Computed values

optB88-vdW run on AlSe (C2/m) finished: hole effective mass (harmonic mean over directions) = 0.444 m_0
CHGNet 0.3.0 (machine-learned potential) run on BaMn2As2 (I4/mmm), +1% biaxial strain in the (001) plane, other dimensions held finished: E_strain = 1.175 meV/atom, mean in-plane stress (negative in compression) = 0.779 GPa
GFN1-xTB (tight binding) run on wurtzite InP (No. 186) finished: single-crystal elastic constant C44 = 20.26 GPa, ν (Hill average) = 0.335, theoretical Vickers hardness (Hv, empirical model) = 3.786 GPa, polycrystalline longitudinal elastic wave velocity vl = 4.725 km s⁻¹, transverse sound velocity vt of the polycrystalline aggregate = 2.352 km s⁻¹, Debye temperature from elastic constants = 262.9 K; vs lab value: InP (F-43m): microindentation hardness 4.1 GPa, longitudinal speed of sound 4.99 km/s, transverse speed of sound 3.1 km/s; InP (zincblende, F-43m): Poisson's ratio 0.369 (300 K, stress and strain within {111} plane; derived from measured elastic constants, ultrasonic wave velocity), Debye temperature 321 K (300 K)
DFT-PBEsol run on monoclinic SiO₂ (No. 5), -1% uniaxial strain parallel to [010] finished: electron effective mass = 0.59 m_0; vs lab value: SiO2 (amorphous): electron mass 0.5 m_e (film, tunnelling effective mass, thermally grown thin oxide, Fowler-Nordheim tunnelling)
PET-OMat-S (machine-learned potential) run on orthorhombic Ta₂O₅ (No. 59), +0.75% (001) biaxial strain (remark: without LO-TO splitting) finished: ω_max(Γ) = 947 1/cm
DFT-PBE run on trigonal Sc₂InN₃ (No. 164) finished: Hill shear modulus = 114.5 GPa, Young's modulus E in the Hill approximation = 285.0 GPa, single-crystal elastic constant C11 = 372.9 GPa, single-crystal elastic constant C12 = 103.3 GPa, single-crystal elastic constant C13 = 89.52 GPa
DFT (r2SCAN) run on hcp Mg (No. 194), +3% biaxial strain in (10-10), no Poisson relaxation (remark: without LO-TO splitting) finished: ω_max(Γ) = 239 1/cm; vs lab value: unstrained Mg (hcp, P63/mmc): highest zone-centre phonon 7.23 THz (290 K, Γ3+ mode, from force-constant fit to measured phonon data)
rev-vdW-DF2 run on orthorhombic MoReS₃Se (No. 25), +0.8% uniaxial strain parallel to [010] finished: electronic density of states near the Fermi level (within about 0.4 eV) = 0.436 states/eV per atom, E_strain = 0.104 meV/atom, uniaxial stress (tension positive) = 0.381 GPa
DFT (r2SCAN) run on cubic YScFe₄ (No. 216) finished: electronic density of states near the Fermi level (within about 0.2 eV) = 0.747 states/eV per atom, spin polarisation near the Fermi level = -19.63 %, largest atomic spin magnetic moment = 2.336 μB
DFT (r2SCAN) run on Na2BiSbTe4 (C2/m) finished: calculated Eg^dir = 1.463 eV
DFT-PBE run on PbSiC2 (R3m), -2% biaxial strain in the (0001) plane finished: average volume per atom = 13.9 Å3/atom
PBE+U run on tetragonal Cr₂SbO₅ (No. 141) finished: largest atomic spin magnetic moment = 3.180 μB
DFT-PBE run on trigonal Y₃Ga₂Al₃N₈ (No. 156) finished: average volume per atom = 13.7 Å3/atom
EAM (force field) run on orthorhombic CoPtNi₂ (No. 47) finished: compression modulus = 196 GPa
rev-vdW-DF2 run on AlBNAs (R3m), at 0.5 GPa finished: electronic density of states near the Fermi level (within about 0.2 eV) = 0.146 states/eV per atom
DFT (r2SCAN) run on L12 FePt3 (Pm-3m) (remark: not the ground state) finished: electronic density of states near the Fermi level (within about 0.2 eV) = 0.698 states/eV per atom, average electron speed at the Fermi level = 4.387 10⁵ m/s, spin polarisation near the Fermi level = -23.44 %, largest atomic spin magnetic moment = 3.441 μB; vs lab value: ordered moment 3.3 μB (for Fe, neutron diffraction)
DFT (LDA) run on ZrIr4Ag (F-43m) finished: mass density = 16.84 g cm⁻³, mean nearest-neighbour distance = 2.709 Å, unit-cell parameter a = 7.255 Å, mean bond length between the Ag site and its 16 nearest neighbours = 3.041 Å
DFT-PBEsol run on GaSe, ultrathin sheet finished: formation energy per atom = -0.55 eV/atom
PET-OMat-S (machine-learned potential) run on tetragonal TaNbP₈ (No. 123) finished: lowest optical-branch frequency at the BZ center (negative for an imaginary mode) = 87.97 1/cm
DFT (LDA) run on rhombohedral Cd₅S₃Se₂ (No. 160), +3% (0001) biaxial strain finished: electron effective mass = 0.06 m_0
DFT (LDA) run on L12 AgPt3 (Pm-3m) finished: average volume per atom = 14.9 Å3/atom; vs lab value: volume 14.83 Å³/atom (diffraction)
DFT-PBEsol run on VGe3 (Pm-3n) finished: formation energy per atom = 0.15 eV/atom
DFT-PBEsol run on hexagonal TiNbAlC (No. 187), +0.8% (0001) biaxial strain finished: average volume per atom = 14.1 Å3/atom
DFT (r2SCAN) run on NaCl-type SnS, lattice fixed to that of PbS finished: compression modulus = 42 GPa; vs lab value: unstrained SnS (alpha): bulk modulus 36.6 GPa
r2SCAN+rVV10 run on 2H-CrSe₂, -2% (0001) biaxial strain (remark: without LO-TO splitting) finished: ω_max(Γ) = 414 1/cm
HSE03 run on hexagonal Na₂S (No. 194) finished: calculated energy band gap = 2.56 eV
DFT-PBE run on PAsO4 (Cmcm) finished: compression modulus = 78 GPa
PET-OMat-S (machine-learned potential) run on orthorhombic Ta₂TiVC₄ (No. 47), +1.6% (010) biaxial strain finished: E_strain = 10.59 meV/atom, mean in-plane stress (negative in compression) = 9.665 GPa
PET-OMAD-S (machine-learned potential) run on tetragonal HfTaC₂ (No. 123) finished: single-crystal elastic constant C44 = 128.0 GPa, ν (Hill average) = 0.240, polycrystalline longitudinal elastic wave velocity vl = 5.959 km s⁻¹, transverse sound velocity vt of the polycrystalline aggregate = 3.484 km s⁻¹, Debye temperature from elastic constants = 509.6 K
DFT (LDA) run on rhombohedral K₄CdP₂ (No. 166), +3% uniaxial strain parallel to [0001] (remark: without LO-TO splitting) finished: ω_max(Γ) = 339 1/cm; vs lab value: unstrained K4CdP2 (R-3m): highest zone-centre phonon 355 cm⁻¹ (powder, far-infrared absorption)
DFT-PBE run on monoclinic Li₂VCrO₄ (No. 12), -3% uniaxial strain parallel to [001] finished: unit-cell parameter a = 9.995 Å, b-axis length = 2.918 Å, unit cell dimension c = 4.820 Å, mass density = 4.324 g cm⁻³, mean nearest-neighbour distance = 2.014 Å, shortest O nearest-neighbour distance = 2.003 Å
PBE+D3(BJ) run on 1T-TaSe₂ finished: compression modulus = 49 GPa; vs lab value: TaSe2 (phase not stated): bulk modulus 44 GPa